{"formula": "cubic CdAc2Te4", "sg": "No. 227", "xc": "r2SCAN+rVV10", "formation energy [eV atom⁻¹]": -1.4}
{"formula": "tetragonal RhNiMg4", "sg": "No. 97", "xc": "r²SCAN", "formation energy [eV atom⁻¹]": -0.3}
{"formula": "AcSCl", "sg": "P4/nmm", "xc": "r²SCAN", "formation energy [eV atom⁻¹]": -2.7}
{"formula": "ThHfIr2", "sg": "P21/m", "xc": "r²SCAN", "formation energy [eV atom⁻¹]": -1.0}
{"formula": "monoclinic ferric niobate", "sg": "No. 13", "xc": "r2SCAN+U", "formation energy [eV atom⁻¹]": -2.5}
{"formula": "trigonal Ba2K2Te2O9", "sg": "No. 164", "xc": "r²SCAN", "formation energy [eV atom⁻¹]": -1.9}
{"formula": "cubic EuSiO3 (europium(II) metasilicate)", "sg": "No. 221", "xc": "GGA-PBE", "formation energy [eV atom⁻¹]": -2.6}
{"formula": "Li2SiS3", "sg": "P42/mnm", "xc": "r²SCAN", "formation energy [eV atom⁻¹]": -1.2}
{"formula": "tetragonal Zn17Ta6", "sg": "No. 123", "case": "no spin", "xc": "r²SCAN", "formation energy [eV atom⁻¹]": 0.0}
{"formula": "Co6O(PO4)4", "sg": "P-1", "xc": "r2SCAN+U", "formation energy [eV atom⁻¹]": -1.9}
{"formula": "δ-molybdenum mononitride", "sg": "No. 186", "xc": "GGA-PBE", "formation energy [eV atom⁻¹]": -0.4, "expt.": "MoN (phase not stated): formation enthalpy -17 kcal/mol"}
{"formula": "Ba2Pd3Zn14", "sg": "R3m", "xc": "r²SCAN", "formation energy [eV atom⁻¹]": -0.3}
{"formula": "hexagonal AlMn3Sc2", "sg": "No. 194", "xc": "r²SCAN", "formation energy [eV atom⁻¹]": -0.3}
{"formula": "CrB-type AlHf", "xc": "r²SCAN", "formation energy [eV atom⁻¹]": -0.5, "expt.": "formation enthalpy -79.79 kJ/mol (direct synthesis calorimetry)"}
{"formula": "Cs4NiO5", "sg": "P-1", "xc": "r2SCAN+U", "formation energy [eV atom⁻¹]": -1.2}
{"formula": "orthorhombic silicon(IV) sulfide", "xc": "r²SCAN", "formation energy [eV atom⁻¹]": -0.8, "expt.": "formation enthalpy -250.6 kJ/mol (298 K)"}